DFT results

When orthorhombic ordered W0.5Mo0.5 (Ama2, orthorhombic) (biaxial ε∥ = +1.2%, (010) plane) is calculated with PET-OMAD-S (machine-learned potential), the energy relative to the unstrained cell is 5.686 meV/atom and the mean in-plane stress, positive in tension is 4.725 GPa.
We ran r2SCAN on tetragonal Sr2ZrPbO6 (P4/mmm, tetragonal) (at the lattice parameters of Sr2TiPbO6) and found that its calculated smallest direct gap is 2.561 eV.
When rhombohedral CdSnSb2 (R3m, rhombohedral) (biaxial ε∥ = -1.5%, (0001) plane) is calculated with PBEsol, the strain normal to the (0001) plane is 1.278 %.
We ran PBE on triclinic Hf3FeNi6 (P-1, triclinic) and found that its volume is 13.5 Å³/atom.
We ran MACE-MPA-0 (machine-learned potential) on L10 AuPd (P4/mmm, tetragonal) and found that its volume is 16.8 Å³/atom.
We ran r2SCAN on cubic CuV2S4 (Fd-3m, cubic) and found that its density of states within about 0.4 eV of the Fermi level is 0.583 states/eV per atom, its spin polarisation near the Fermi level is 91.86 % and its largest spin moment on one atom is 1.560 μB.
When Th3Tl5 (Cmcm) (+1% biaxial strain in the (001) plane, other dimensions held) is calculated with MACE-MPA-0 (machine-learned potential), the energy relative to the unstrained cell is 2.740 meV/atom and the mean in-plane stress, positive in tension is 1.477 GPa.
When orthorhombic Y2GaIn2As (Amm2, orthorhombic) (at p = 1 GPa) is calculated with LDA, the density of states within about 0.2 eV of the Fermi level is 0.365 states/eV per atom.
When fluorite-type CuAl2 is calculated with PBEsol, the elastic constant C44 is 65.52 GPa, the Poisson's ratio (Hill average) is 0.261, the longitudinal speed of sound in a polycrystal is 6.630 km/s, the transverse speed of sound in a polycrystal is 3.773 km/s and the elastic Debye temperature is 498.8 K. Experimentally, CuAl2 (I4/mcm) has a Poisson's ratio of 0.34 and a Debye temperature of 402 K (single crystal, from elastic constants, pulse-echo-overlap elastic constants at 4.2 K).
When trigonal WReS3Te (P3m1, trigonal) is calculated with LDA (remark: doubtful: it includes the strain energy of another functional's geometry), the formation energy is -0.45 eV/atom.
When tetragonal WTaCuAl5 (P4/mmm, tetragonal) is calculated with EAM (force field), the elastic constant C11 is 125.6 GPa, the elastic constant C12 is 148.8 GPa, the elastic constant C13 is 102.7 GPa, the elastic constant C33 is 133.7 GPa and the elastic constant C44 is 44.23 GPa.
We ran PBE on tetragonal ordered Sc0.5Ga0.5N (P4/mmm, tetragonal) (at the lattice parameters of ScInN2) (remark: doubtful) and found that its density of states within about 0.2 eV of the Fermi level is 0.056 states/eV per atom.
We ran r2SCAN on hexagonal Ni6BSi2 (P-62m, hexagonal) and found that its formation energy is -0.46 eV/atom.
When an isolated sheet of Bi3ScSe3Te3 is calculated with r2SCAN (remark: doubtful), the electron affinity is 5.04 eV.
We ran PBE on fluorite-type BaF2 (-0.8% axial strain in the [111] direction) (remark: doubtful) and found that its volume is 20.2 Å³/atom. Experiment gives unstrained BaF2 (Fm-3m) a volume of 19.86 Å³/atom (diffraction).
When tetragonal Sr2TiSnO6 (P4/mmm, tetragonal) (+4.5% shear, axes [110] and [001]) is calculated with r2SCAN, the calculated band gap is 3.03 eV.
We ran PBEsol on rhombohedral Li3Ni3TeO8 (R-3m, rhombohedral) (biaxial ε∥ = -1.6%, (0001) plane) and found that its lattice constant a is 5.818 Å, its lattice constant c is 14.67 Å, its density is 5.240 g/cm³, its mean distance to the nearest neighbour is 1.979 Å, its shortest distance from Ni to its first shell of neighbours is 1.957 Å and its longest distance from Ni to its first shell of neighbours is 2.056 Å.
We ran r2SCAN on SrLuCuS3 (Cmcm) (+3% biaxial strain in the (001) plane, other dimensions held) and found that its mean distance to the nearest neighbour is 2.522 Å, its shortest distance from Sr to its first shell of neighbours is 3.062 Å and its longest distance from Sr to its first shell of neighbours is 3.169 Å.
When Ba2BiTaO6 (Amm2) (started as Amm2) is calculated with MACE-MPA-0+D3(BJ) (machine-learned potential) (remark: without LO-TO splitting), the highest zone-center phonon is 753 cm-1.
We ran PBEsol on rhombohedral TiCrC2 (R-3m, rhombohedral) (biaxial ε∥ = +1.5%, (11-20) plane) and found that its volume is 9.1 Å³/atom.
We ran SevenNet-0 (machine-learned potential) on monoclinic GaAlS3 (C2/m, monoclinic) and found that its shear modulus (Hill average) is 31.72 GPa and its Young's modulus (Hill average) is 83.08 GPa.
We ran r2SCAN on orthorhombic MnV2As2O10 (Fdd2, orthorhombic) and found that its largest spin moment on one atom is 4.630 μB.
We ran PBEsol on tetragonal Pb2HfNbO6 (P4/mmm, tetragonal) (biaxial ε∥ = -1.2%, (110) plane) and found that its lattice constant a is 5.750 Å, its lattice constant c is 4.027 Å, its density is 9.752 g/cm³, its mean distance to the nearest neighbour is 2.171 Å, its shortest distance from Hf to its first shell of neighbours is 2.013 Å and its longest distance from Hf to its first shell of neighbours is 2.084 Å.
When rhombohedral Li2BiNbO6 (R-3, rhombohedral) is calculated with SevenNet-0 (machine-learned potential), the volume is 11.8 Å³/atom.
We ran PBEsol on tetragonal LaTeCl (P4/nmm, tetragonal) (-1.2% axial strain in the [110] direction) and found that its calculated smallest direct gap is 0.417 eV.
We ran PET-OMAD-S (machine-learned potential) on PtZnSeTe (P4/mmm) and found that its elastic constant C44 is 18.52 GPa, its Poisson's ratio (Hill average) is 0.353, its longitudinal speed of sound in a polycrystal is 3.844 km/s, its transverse speed of sound in a polycrystal is 1.832 km/s and its elastic Debye temperature is 225.9 K.
When orthorhombic GeSe2 (Ibam, orthorhombic) (at the lattice parameters of SiSe2) is calculated with r²SCAN+D3(BJ), the hole mass (harmonic mean over directions) is 1.452 m_e.
We ran PW91 on tetragonal LiCuPbN2 (P-4m2, tetragonal) (remark: doubtful) and found that its density of states within about 0.2 eV of the Fermi level is 0.161 states/eV per atom.
We ran r2SCAN on monoclinic Rb6ClBr5 (C2/m, monoclinic) (biaxial ε∥ = +1%, (100) plane) and found that its electron effective mass is 0.34 m_e.
When rhombohedral Co2AgCu (R3m, rhombohedral) (biaxial ε∥ = -1%, (0001) plane) is calculated with PBEsol, the lattice constant a is 2.571 Å, the lattice constant c is 25.51 Å, the density is 9.866 g/cm³, the mean distance to the nearest neighbour is 2.460 Å, the shortest distance from Cu to its first shell of neighbours is 2.522 Å and the longest distance from Cu to its first shell of neighbours is 2.735 Å.
We ran r2SCAN on hexagonal ordered W0.125Mo0.875N (P-6m2, hexagonal) (remark: doubtful: the average over energy may be far from the value at the Fermi level itself, and can even change the other way) and found that its density of states within about 0.4 eV of the Fermi level is 0.363 states/eV per atom.
When tetragonal ordered Ca0.5Sr0.5TiO3 (P4/mmm, tetragonal) is calculated with PBEsol, the calculated smallest direct gap is 2.088 eV.